Calculations on monoclinic V2O5 (vanadium pentoxide) [Cc] with r²SCAN+rVV10 yield a volume per atom of 12.8 Å3/atom. When V2O5 (Pmmn) is measured, the volume is 12.80 Å³/atom (292 K, diffraction). With PBE, we obtain for cubic CoNi3Be4 intermetallic [Im-3m] a volume per atom of 8.8 Å3/atom. With r²SCAN+rVV10, we obtain for tetragonal platinum tin iodide (PtSnI6) [P4_2/mcm] a volume per atom of 35.6 Å3/atom. With r²SCAN+rVV10, we obtain for monoclinic strontium tin sulfide (SrSnS2) [P2_1/c] a volume per atom of 26.0 Å3/atom. Calculations on cubic potassium silver copper fluoride (K2AgCuF6) [Fm-3m] with HSE06 yield a volume per atom of 15.3 Å3/atom. With r2SCAN, we obtain for orthorhombic potassium sodium vanadium oxide (KNa2VO4) [Pmn2_1] a volume per atom of 15.5 Å3/atom. Calculations on hexagonal Cr2S3 (chromium(III) sulfide) [P6_322] with r2SCAN yield a volume per atom of 16.6 Å3/atom. Calculations on orthorhombic calcium nickel oxide (Ca5Ni2O8) [Immm] with r²SCAN+U yield a volume per atom of 12.9 Å3/atom. With PBE, we obtain for trigonal PbTa2O6 (lead metatantalate) [P-31m] a volume per atom of 15.0 Å3/atom. Calculations on cubic palladium titanium fluoride (PdTiF6) [Fm-3m] with r2SCAN yield a volume per atom of 16.3 Å3/atom. Calculations on cubic scandium iridium silicide (Sc4Ir7Si6) [Im-3m] with r2SCAN yield a volume per atom of 15.2 Å3/atom. Calculations on rhombohedral copper magnesium sulfide (Cu2Mg3S4) [R-3m] with PBEsol yield a volume per atom of 16.1 Å3/atom. With r²SCAN+U, we obtain for monoclinic Ti3O5 (trititanium pentoxide) [C2/m] a volume per atom of 11.2 Å3/atom. In the lab, Ti3O5 (C2/m) shows a volume of 10.93 Å³/atom (diffraction). Calculations on triclinic Fe2B2O5 (iron pyroborate) [P-1] with r2SCAN yield a volume per atom of 10.0 Å3/atom. With r²SCAN+rVV10, we obtain for CsAgS3 [C2/c] a volume per atom of 27.1 Å3/atom. Calculations on monoclinic copper manganese vanadium oxide (CuMnVO5) [C2/c] with r2SCAN yield a volume per atom of 11.9 Å3/atom.